DFT results

r²SCAN predicts that Na replacing Ca (NaCa) in CaAuIn2 [#63] (1 in 8) (remark: doubtful) has a substitution energy E_sub of 1.1 eV.

AM05 predicts that Co substituting for Ca in cubic CaSiO3 perovskite [Pm-3m] (25% Co) has a net spin magnetization integrated over the cell of 3 μB.

SG4 predicts that the (100) face of RbZnInAs2 [#12] (20.2 Å film) has an E_vac − E_VBM of 3.6 eV.

GGA-PBEsol gives HfTaNiSi2 [C2/m] a formation energy from the elements of -0.8 eV/atom.

LDA gives Cu2Au7 [#162] (remark: doubtful: it includes the strain energy of another functional's geometry) a formation energy from the elements of 0.0 eV/atom.

r²SCAN predicts that LiSnAs [#166] (remark: doubtful: it includes the strain energy of another functional's geometry) has a formation energy from the elements of -0.4 eV/atom.

SCAN+rVV10 predicts that a neutral Rb vacancy (VRb) (12-fold site) in Rb5H3Cl2 [#12] (30-atom cell) has a net spin magnetization integrated over the cell of 1 μB and a maximum local spin moment of 0.087 μB.

MACE-MPA-0 (machine-learned potential) gives a neutral Ta vacancy (VTa) in Hf2Ta2C3N [#47] (32-atom cell, from the pure elements) an E_form of 3.8 eV.

TASK predicts that Sn substituting for Al (site 4 of 4) in Ga4Al4AsSb7 [Cm] (1 in 12) has a computed widest band gap in the vicinity of the Fermi level of 0.989 eV and a computed gap between the highest occupied and lowest unoccupied levels of 0.000 eV.

GGA-PBEsol gives Te substituting for Sb in KBaSb [F-43m] (1 in 8) (remark: doubtful: the moment doesn't fit the electron count, so bands are partly filled on this k-mesh) a net spin magnetization integrated over the cell of 0.750 μB and a maximum local spin moment of 0.021 μB.

r2SCAN+rVV10 predicts that P substituting for Se (site 4 of 4) in YSeF [P21/m] (1 in 16) has a substitution energy E_sub of 3.1 eV.

B3PW91 gives Ti replacing Zr (TiZr) in Zr2Br5Cl [#38] (1 in 8) a net spin magnetization integrated over the cell of 2 μB and a maximum local spin moment of 1.362 μB.

HSE06 gives the (010) face of IrSbP [#14] (6.2 Å film) a CBM depth below vacuum of 4.4 eV.

Experimentally, InP (P63mc) has a band gap of 1.42 eV (nanostructure, 300 K, photoluminescence). SCAN gives wurtzite indium phosphide [#186] a computed band gap of 1.0 eV.

GGA-PBEsol gives Se replacing Br (SeBr) (site 1 of 4) in cesium tetrabromothallate(III) (CsTlBr4) [#19] (6.25% Se) (remark: doubtful) a net spin magnetization integrated over the cell of 0.333 μB and a maximum local spin moment of 0.146 μB.

HSE06 predicts that C replacing N (CN) (4-fold site) in NaLi2H3N2 [#6] (1 in 8) has an a-axis length of 3.561 Å, a unit-cell parameter b of 3.584 Å, a unit-cell edge length c of 5.868 Å, an average of the 2 shortest interatomic distances from the doping site of 1.107 Å and a change in cell volume per atom of 1.737 %.

r²SCAN gives a (110) thin film of MoMn2Al (about 8 Å thick, with In for the outermost Al) (remark: doubtful) a vacuum work function of 4.5 eV.

HISS predicts that a neutral I interstitial in Cs3MnI5 [I4/mcm] (36-atom cell) has a computed widest band gap in the vicinity of the Fermi level of 3.346 eV, a computed gap between the highest occupied and lowest unoccupied levels of 1.168 eV, a net spin magnetization integrated over the cell of 19 μB and a maximum local spin moment of 4.640 μB.

HSE06 gives As replacing Te (AsTe) in HgZnSTe [#186] (1 in 8) (remark: doubtful: it includes the strain energy of another functional's geometry) a substitution energy E_sub of 1.6 eV.

GGA-PBEsol gives Pd replacing Nb (PdNb) in fergusonite lanthanum niobate [#15] (1 in 4) a net spin magnetization integrated over the cell of 1 μB and a maximum local spin moment of 0.289 μB.

r2SCAN+SOC predicts that the (010) face of RbKN4 [#12] (8.9 Å film) has a vacuum work function of 1.1 eV.

r²SCAN predicts that the (001) face of Fe3Pt4Ni2 [#12] (7.6 Å film) has a density of states within about 0.2 eV of the Fermi energy of 0.671 states/eV per atom, a spin polarization near the Fermi level of -59.34 % and a maximum local spin moment of 3.478 μB.

r²SCAN gives Ba3Ti2SnO9 [#164] a computed widest band gap in the vicinity of the Fermi level of 2.903 eV and a computed gap between the highest occupied and lowest unoccupied levels of 2.903 eV.

GFN1-xTB (tight binding) predicts that Au substituting for Ti in anti-CdI2-type Ti2O [P-3m1] (12.5% Au) has a density of states within about 0.4 eV of the Fermi energy of 2.337 states/eV per atom.

HSE06 gives NaCoF3 [#63] a computed band gap of 4.9 eV.

GGA-PBEsol predicts that the (010) face of iron dinitride (FeN2) [#58] (4.6 Å film) has a density of states within about 0.2 eV of the Fermi energy of 0.831 states/eV per atom, a spin polarization near the Fermi level of -64.73 % and a maximum local spin moment of 1.089 μB.

SevenNet-l3i5 (machine-learned potential) predicts that Te replacing Sb (TeSb) (site 2 of 2) in In4Ga4As5Sb3 [#38] (1 in 6) has a substitution energy E_sub of -0.1 eV.

r²SCAN gives the (100) surface of K2CdSnS4 [C2] (10.6 Å film) a CBM depth below vacuum of 3.7 eV.

r²SCAN predicts that the (11-20) surface of Zr3C [R-3m] (6.5 Å film) has a density of states within about 0.2 eV of the Fermi energy of 1.075 states/eV per atom.

GGA-PBEsol predicts that HfTi2V2N5 [#139] has a density of states within about 0.2 eV of the Fermi energy of 0.544 states/eV per atom, an arithmetic mean of the Voigt and Reuss shear moduli of 178.6 GPa, a Hill-averaged Young's modulus of 446.6 GPa, an elastic constant C11 of 547.8 GPa, an elastic constant C12 of 243.8 GPa and an elastic constant C13 of 124.9 GPa.

PET-OMAD-S (machine-learned potential) predicts that In substituting for Al in Mg2RhAl4Ge2 [C2/m] (1 in 16) has a substitution energy E_sub of 0.8 eV.

GGA-PBEsol gives Ca3Mg2Al7 [C2/m] a softest optical mode frequency at q = 0 (negative if unstable) of 78.05 1/cm.